Simulation summary

Q: What does HSE03 give for CuAu-I ordered InGaAs2 [P-4m2]?
A: The computed minimum vertical band gap is 0.554 eV.
When Ga0.5In0.5As (alloy, F-43m) is measured, the band gap is 0.81 eV.

Task: estimate the GW (G0W0 from PBE) result for cubic barium zirconate [Pm3̄m, No. 221].
Answer: computed minimum vertical band gap 4.847 eV
When it is measured, the smallest direct gap is 4.86 eV (cubic perovskite, UV-visible transmittance).

Q: What does PBE0@PBE give for ordered ZrBr₂.₅Cl₁.₅ [P1, No. 1] (+2.4% biaxial strain in (010), no Poisson relaxation)?
A: The computed minimum vertical band gap is 5.115 eV.

Q: What does LDA give for ZrSSe [P3m1, No. 156] (cell parameters taken from SnSSe)?
A: The computed minimum vertical band gap is 0.670 eV.

Q: What does PBE+D3(BJ) give for AgH4YO4 [P2/m]?
A: The computed minimum vertical band gap is 1.710 eV.

Task: estimate the HSE06 result for Hg₂Zn₄Se₃Te₃ [P3m1, No. 156].
Answer: computed minimum vertical band gap 0.279 eV

Q: What does PBE give for LiBiZr₂O₆ [P4/mmm, No. 123]?
A: The computed minimum vertical band gap is 2.375 eV.

Q: What does PBE+D3(BJ) give for MgCdZnO₃ [P3m1, No. 156] (+2% (112̄0) biaxial strain)?
A: The computed minimum vertical band gap is 0.943 eV.